{"formula": "monoclinic SnS₂", "sg": "No. 14", "xc": "r2SCAN+rVV10", "lattice thermal conductivity along a at 300 K by the Boltzmann equation in r2SCAN [W/(m K)]": 0.78, "lattice thermal conductivity along b at 300 K by the Boltzmann equation in r2SCAN [W/(m K)]": 0.86, "lattice thermal conductivity along c at 300 K by the Boltzmann equation in r2SCAN [W/(m K)]": 1.00, "free path beyond which half of the heat is carried at 300 K by the Boltzmann equation in r2SCAN [nm]": 17.7, "mean lattice thermal conductivity with one isotope of each element at 300 K by the Boltzmann equation in r2SCAN [W/(m K)]": 0.90, "share of the heat-carrying phonons' scattering that is by four-phonon collisions at 300 K by the Boltzmann equation in r2SCAN [%]": 15.8, "measured": "SnS2 (P-3m1): thermal conductivity = 3.45 W/(m K) (nanostructure, 16 nm, in the basal plane, 295 K, microfabricated thermoelectric measurement platform)"}
{"formula": "monoclinic Zn₂MgSe₃", "sg": "No. 9", "xc": "r2SCAN", "lattice thermal conductivity along a at 300 K by the Boltzmann equation in r2SCAN [W/(m K)]": 12.02, "lattice thermal conductivity along b at 300 K by the Boltzmann equation in r2SCAN [W/(m K)]": 10.68, "lattice thermal conductivity along c at 300 K by the Boltzmann equation in r2SCAN [W/(m K)]": 11.95, "free path beyond which half of the heat is carried at 300 K by the Boltzmann equation in r2SCAN [nm]": 157.1, "mean lattice thermal conductivity with one isotope of each element at 300 K by the Boltzmann equation in r2SCAN [W/(m K)]": 11.89, "share of the heat-carrying phonons' scattering that is by four-phonon collisions at 300 K by the Boltzmann equation in r2SCAN [%]": 13.8, "measured": "Zn2MgSe3 (alloy, P63mc): thermal conductivity = 2.287 W/(m K) (295 K, photopyroelectric calorimetry)"}
{"formula": "β-NaFeO2-type GaLiS₂", "xc": "r2SCAN+rVV10", "lattice thermal conductivity along a at 300 K by the Boltzmann equation in r2SCAN [W/(m K)]": 11.39, "lattice thermal conductivity along b at 300 K by the Boltzmann equation in r2SCAN [W/(m K)]": 10.55, "lattice thermal conductivity along c at 300 K by the Boltzmann equation in r2SCAN [W/(m K)]": 13.11, "free path beyond which half of the heat is carried at 300 K by the Boltzmann equation in r2SCAN [nm]": 94.7, "mean lattice thermal conductivity with one isotope of each element at 300 K by the Boltzmann equation in r2SCAN [W/(m K)]": 11.95, "share of the heat-carrying phonons' scattering that is by four-phonon collisions at 300 K by the Boltzmann equation in r2SCAN [%]": 11.1, "measured": "thermal conductivity = 10.06 W/(m K) (along c, 296.6 K, laser flash)"}
{"formula": "cubic perovskite CaCsF₃", "sg": "No. 221", "xc": "r2SCAN", "lattice thermal conductivity along a at 300 K by the Boltzmann equation in r2SCAN [W/(m K)]": 2.90, "lattice thermal conductivity along b at 300 K by the Boltzmann equation in r2SCAN [W/(m K)]": 2.90, "lattice thermal conductivity along c at 300 K by the Boltzmann equation in r2SCAN [W/(m K)]": 2.90, "free path beyond which half of the heat is carried at 300 K by the Boltzmann equation in r2SCAN [nm]": 4.5, "mean lattice thermal conductivity with one isotope of each element at 300 K by the Boltzmann equation in r2SCAN [W/(m K)]": 2.91, "share of the heat-carrying phonons' scattering that is by four-phonon collisions at 300 K by the Boltzmann equation in r2SCAN [%]": 17.0}
{"formula": "cubic Sr₃BaO₄", "sg": "No. 221", "xc": "r2SCAN", "lattice thermal conductivity along a at 300 K by the Boltzmann equation in r2SCAN [W/(m K)]": 4.01, "lattice thermal conductivity along b at 300 K by the Boltzmann equation in r2SCAN [W/(m K)]": 4.01, "lattice thermal conductivity along c at 300 K by the Boltzmann equation in r2SCAN [W/(m K)]": 4.01, "free path beyond which half of the heat is carried at 300 K by the Boltzmann equation in r2SCAN [nm]": 22.6, "mean lattice thermal conductivity with one isotope of each element at 300 K by the Boltzmann equation in r2SCAN [W/(m K)]": 4.01, "share of the heat-carrying phonons' scattering that is by four-phonon collisions at 300 K by the Boltzmann equation in r2SCAN [%]": 16.2}
{"formula": "tetragonal BeCu₂GeS₄", "sg": "No. 121", "xc": "r2SCAN", "lattice thermal conductivity along a at 300 K by the Boltzmann equation in r2SCAN [W/(m K)]": 9.55, "lattice thermal conductivity along b at 300 K by the Boltzmann equation in r2SCAN [W/(m K)]": 9.55, "lattice thermal conductivity along c at 300 K by the Boltzmann equation in r2SCAN [W/(m K)]": 8.74, "free path beyond which half of the heat is carried at 300 K by the Boltzmann equation in r2SCAN [nm]": 128.5, "mean lattice thermal conductivity with one isotope of each element at 300 K by the Boltzmann equation in r2SCAN [W/(m K)]": 9.41, "share of the heat-carrying phonons' scattering that is by four-phonon collisions at 300 K by the Boltzmann equation in r2SCAN [%]": 10.7}
{"formula": "orthorhombic Sn₇Ti₃O₂₀", "sg": "No. 65", "xc": "r2SCAN", "lattice thermal conductivity along a at 300 K by the Boltzmann equation in r2SCAN [W/(m K)]": 15.49, "lattice thermal conductivity along b at 300 K by the Boltzmann equation in r2SCAN [W/(m K)]": 14.61, "lattice thermal conductivity along c at 300 K by the Boltzmann equation in r2SCAN [W/(m K)]": 18.67, "free path beyond which half of the heat is carried at 300 K by the Boltzmann equation in r2SCAN [nm]": 58.8, "mean lattice thermal conductivity with one isotope of each element at 300 K by the Boltzmann equation in r2SCAN [W/(m K)]": 16.62, "share of the heat-carrying phonons' scattering that is by four-phonon collisions at 300 K by the Boltzmann equation in r2SCAN [%]": 3.8}
{"formula": "monoclinic TiZnGd₂O₆", "sg": "No. 14", "xc": "r2SCAN", "remark": "without scattering by spins", "lattice thermal conductivity along a at 300 K by the Boltzmann equation in r2SCAN [W/(m K)]": 3.62, "lattice thermal conductivity along b at 300 K by the Boltzmann equation in r2SCAN [W/(m K)]": 3.26, "lattice thermal conductivity along c at 300 K by the Boltzmann equation in r2SCAN [W/(m K)]": 3.73, "mean lattice thermal conductivity with one isotope of each element at 300 K by the Boltzmann equation in r2SCAN [W/(m K)]": 3.60, "lattice thermal conductivity in its best direction at 300 K by the Boltzmann equation in r2SCAN [W/(m K)]": 3.88}